DFT results

compound, space group, system, functional, remark, calculated band gap [eV], expt.
tausonite (strontium titanate), -, "(111) plane strained biaxially by +2.4%, remaining dimensions unchanged", GW (G0W0 from r²SCAN), -, 3.2, "unstrained SrTiO3 (Pm-3m): band gap 3.24 eV (powder, diffuse reflectance)"
CeRu2As2, "I4/mmm, #139", (001) plane strained biaxially by -1%, r²SCAN, -, 0.0, -
La2Ni4CoSi3, "P-4m2, #115", shear strain of +1.8% between the [100] and [001] directions, PBEsol+DMFT, -, 0.0, -
ordered Hf2TiSi0.5Ge1.5, "Amm2, #38", +2.4% axial strain along [100] at fixed cross-section, r²SCAN, -, 0.0, -
Hf2ReS3Se3, "Cm, #8", -, HSE06, -, 0.0, -
zinc-blende cadmium selenide, -, -, HSE12s, -, 1.6, band gap 1.67 eV (zincblende)
VFe3, "Pm-3m, #221", -, PBEsol+DMFT, -, 0.0, -
SiHBr3, "P6_3, #173", at 2 GPa, rVV10, -, 3.8, -
ordered Ba0.5Ca0.5AgAs, "P-3m1, #164", uniaxial strain ε = -1.5% along [11-20], GW (G0W0 from HSE06), -, 0.5, -
Au2CoSn, "F-43m, #216", -, PBEsol+SOC, -, 0.0, -
RhPtAl2, "P4/mmm, #123", -, HSE06, -, 0.0, -
ordered Y2Co2In0.5Ga0.5, "C2, #5", treated as non-magnetic, LDA, -, 0.0, -
RbScGaF7, Amm2, -, GW (G0W0 from r²SCAN), -, 9.0, -
α-tellurium dioxide, "P4_12_12, #92", uniaxial strain ε = -1% along [001], r²SCAN, -, 3.4, unstrained TeO2 (P41212): optical gap 3.5 eV
C10H8Br2I2N2Pd, P-1, -, HISS+SOC, -, 3.2, -
BaBi2HfO6, "R3, #146", -, r²SCAN, -, 3.3, -
ordered LaPd2Ga0.5Al1.5, "P-4m2, #115", uniaxial strain ε = -1.2% along [001], HSE06, -, 0.0, -
BaTiPb2O6, "P4mm, #99", -, r²SCAN, -, 0.6, -
Nb4AlSn, "I422, #97", -, HSE06, -, 0.0, -
calcium thioaluminate, "I422, #97", +1.6% axial strain along [100] at fixed cross-section, HSEsol, -, 4.5, "unstrained CaAl2S4 (Fddd): band gap 4.83 eV (single crystal, 13 K, optical absorption)"
CrTi3P4, P2/m, -, PBEsol, not the ground state, 0.0, -
delta-Al3Ni2, P-3m1, -, r²SCAN-L, -, 0.0, -
C26H12Br4GaS14, "P2_1/m, #11", (001) plane strained biaxially by -0.8%, HSE03, -, 0.0, -
Pt5Ag3, Amm2, -, HSE06, -, 0.0, -